Calculated properties

Formula; Space group; Case; Functional; V/N [Å³/atom]; experimental value
SmCoSi; P4/nmm; at a pressure of 9 GPa; SevenNet-0 (machine-learned potential); 16.5; -
PoCl₂; P4/mmm; input structure in space group P4/mmm; PET-MAD-S 1.6 (machine-learned potential); 28.0; PoCl2 (Pmmm): volume = 23.77 Å³/atom (diffraction)
Hf₃Ru₄Ge₄; Immm; -; vdW-DF3-opt1; 16.1; -
Cu₂CdSiTe₄; Ama2; -; HSE; 28.4; -
Ga₅Bi₂AsSb₂; I4̄m2; -; MS1; 28.9; -
GeBiS; C2/m; -; rev-vdW-DF2; 27.0; -
Hf₃Co₂Ag₃; P6̄2m; -; r²SCAN; 16.9; -
SnGeSi₄N₈; Pm; -; GFN1-xTB (tight binding); 11.8; -